Calculated properties

Within DFT-r2SCAN, hcp Fe (P6₃/mmc) (remark: doubtful) is found to have a volume of 9.9 Å³ per atom. In the lab, Fe (Im-3m) shows a volume of 11.78 Å³/atom (298 K, diffraction).
Within DFT-PBEsol, Cd₄S₂SeTe (Pm) is found to have a volume of 27.8 Å³ per atom.